When rutile HfO2 in P4_2/mnm is calculated with PBE, the average volume per atom is 13 Å3/atom. In the lab, HfO2 (P21/c) shows a volume of 11.53 Å³/atom (diffraction).

We ran PBE+D3(BJ) on trigonal Sn3Si (tin silicide) in P3m1 and found that its average volume per atom is 31 Å3/atom.